With PBEsol+D3(BJ), we obtain for AgAlSe$_2$ (silver aluminum diselenide) (R3m) a calculated band gap of 0.00 eV. When AgAlSe2 (I-42d) is measured, the band gap is 2.7 eV (powder, diffuse reflectance).